DFT results

formula & space group & experiment & theory & remark & highest zone-center phonon [cm-1] \\
\hline
ScAlO₃ (scandium aluminate) & #8 & - & PBEsol & without LO-TO splitting & 784 \\
alpha-cobalt & #194 & - & r2SCAN & doubtful: the result may have an error that comes from the set-up or the analysis; without LO-TO splitting & 120 \\
TaAlMg₂O₆ & #123 & - & MACE-MPA-0+D3(BJ) (machine-learned potential) & without LO-TO splitting & 819 \\
delta-tantalum nitride & - & - & PBE & without LO-TO splitting & 393 \\
ScLaGe & #139 & - & PET-OMAD-S (machine-learned potential) & without LO-TO splitting & 226 \\
Ga₂InB₂As₅ & #119 & - & PBEsol & without LO-TO splitting & 580 \\
altaite (lead telluride) & - & highest zone-centre phonon 31.46 cm⁻¹ (rocksalt, 296 K, inelastic neutron scattering) & PBEsol & without LO-TO splitting & 46 \\
ordered CsSn₀.₅Ge₀.₅Cl₃ & #6 & - & SevenNet-0 (machine-learned potential) & without LO-TO splitting & 299 \\